Simulation summary

Sr₂LaNbO₆ (space group C2/m) by MACE-MPA-0+D3(BJ) (machine-learned potential) => formation energy from the elements -3.22 eV/atom
Pb2AlNbO6 (space group Fm-3m) by PBEsol => formation energy from the elements -2.23 eV/atom
Cu₂HgGeSe₂Te₂ (space group Fmm2) by PBEsol => formation energy from the elements -0.14 eV/atom
TlAgSe (space group P4/nmm) by SG4 => formation energy from the elements -0.22 eV/atom; vs measured: TlAgSe (Pnma): formation enthalpy -74.3 kJ/mol (298 K, EMF)
RbLiSeO₄ (space group F4̄3m) by MACE-MPA-0+D3(BJ) (machine-learned potential) => formation energy from the elements -1.57 eV/atom
Mg₄Pb₂Se₅S (space group C2/m) by r2SCAN => formation energy from the elements -1.18 eV/atom
CsCaBr₃ (space group P4/mbm) by PBEsol+D3(BJ) => formation energy from the elements -2.54 eV/atom
Ga₃AlNAs₃ (space group Pmm2) by PET-MAD-S 1.6 (machine-learned potential) => formation energy from the elements -0.32 eV/atom
Rb₂PtS₂ (space group Immm) by r²SCAN+SOC => formation energy from the elements -1.11 eV/atom
Rb₄Au₄SeS₃ (space group Imm2) by PET-OMAD-S (machine-learned potential) => formation energy from the elements -0.71 eV/atom
Ga₂Al₂AsBi₃ (space group P3m1) by SCAN+rVV10 (remark: doubtful: it includes the strain energy of another functional's geometry) => formation energy from the elements 0.00 eV/atom
ZnAlSiN3 (space group P21) by HSE06 => formation energy from the elements -1.08 eV/atom
Ga3AlN2Sb2 (space group R3m) by LDA (remark: doubtful: it includes the strain energy of another functional's geometry) => formation energy from the elements 0.03 eV/atom
In₄AlPSb₄ (space group R3m) by SevenNet-l3i5 (machine-learned potential) => formation energy from the elements -0.11 eV/atom
B5N2As3 (space group R3m) by SevenNet-0 (machine-learned potential) (remark: doubtful: it relaxed to a cell whose proportions differ from the given one's by over 8%) => formation energy from the elements 0.14 eV/atom
NbHgI₄ (space group C2/m) by r²SCAN+rVV10 => formation energy from the elements -0.64 eV/atom